Computed values

InCu$_4$La (F$\bar{4}$3m, cubic) was studied in TASK, where its calculated largest eigenvalue gap in the neighborhood of the Fermi level equals 0.216 eV and its calculated ε(lowest unoccupied) − ε(highest occupied) equals 0.216 eV. Within r2SCAN, the point defect Zr$_{\mathrm{Ti}}^{0}$ in TiZr$_2$S$_6$ (P$\bar{3}$m1, trigonal) (36-atom simulation cell) is found to have a calculated largest eigenvalue gap in the neighborhood of the Fermi level of 0.637 eV and a calculated ε(lowest unoccupied) − ε(highest occupied) of 0.637 eV. Within PBEsol, MgZn5S4Se2 (Cm) is found to have a calculated largest eigenvalue gap in the neighborhood of the Fermi level of 1.837 eV and a calculated ε(lowest unoccupied) − ε(highest occupied) of 1.837 eV. Cd4Zn3SeS6 (C2) (close pair) was studied in rev-vdW-DF2, where its calculated largest eigenvalue gap in the neighborhood of the Fermi level equals 1.052 eV and its calculated ε(lowest unoccupied) − ε(highest occupied) equals 1.052 eV. BiYK$_2$S$_4$ (P2/m, monoclinic) was studied in HSE06, where its calculated largest eigenvalue gap in the neighborhood of the Fermi level equals 2.814 eV and its calculated ε(lowest unoccupied) − ε(highest occupied) equals 2.814 eV. The point defect F$_{\mathrm{N}}$ in pyrite-type SiN$_2$ (1-in-16 replacement) was studied in AM05, where its calculated largest eigenvalue gap in the neighborhood of the Fermi level equals 4.078 eV and its calculated ε(lowest unoccupied) − ε(highest occupied) equals 4.078 eV. Within DD-RSH-CAM, the point defect Re$_{\mathrm{Ga}}$ in chalcopyrite silver gallium diselenide (1-in-8 replacement) (remark: doubtful) is found to have a calculated largest eigenvalue gap in the neighborhood of the Fermi level of 0.947 eV. In the lab, undoped AgGaSe2 (I-42d) shows a band gap of 1.77 eV (optical transmission edge). Mg substituting for Hf in monoclinic HfO2 (P21/c) (12.5% Mg) was studied in EV93, where its calculated largest eigenvalue gap in the neighborhood of the Fermi level equals 4.152 eV and its calculated ε(lowest unoccupied) − ε(highest occupied) equals 0.306 eV. In experiments on undoped HfO2 (monoclinic, P21/c), the band gap is 6.0 eV (approximate). Within r²SCAN+rVV10, the point defect V$_{\mathrm{Cl}}^{0}$ (1-fold site) in TlCs$_2$Cl$_5$ (I4mm, tetragonal) (32-atom simulation cell) is found to have a calculated largest eigenvalue gap in the neighborhood of the Fermi level of 1.979 eV and a calculated ε(lowest unoccupied) − ε(highest occupied) of 0.589 eV. Within SCAN, Al substituting for In in InGa3P2Sb2 (C2) (1 in 4) is found to have a calculated largest eigenvalue gap in the neighborhood of the Fermi level of 0.757 eV and a calculated ε(lowest unoccupied) − ε(highest occupied) of 0.757 eV. ScIn2Ga2N5 (Cm) was studied in PBE0+SOC, where its calculated largest eigenvalue gap in the neighborhood of the Fermi level equals 2.834 eV and its calculated ε(lowest unoccupied) − ε(highest occupied) equals 2.834 eV. Within LDA, cadmium incorporated on the zinc sublattice (Cd_Zn) in tetragonal thallium zinc tin selenide (Tl2ZnSnSe4) (I-42m, tetragonal) (on 1 of 4 sublattice sites) is found to have a calculated largest eigenvalue gap in the neighborhood of the Fermi level of 0.372 eV and a calculated ε(lowest unoccupied) − ε(highest occupied) of 0.372 eV.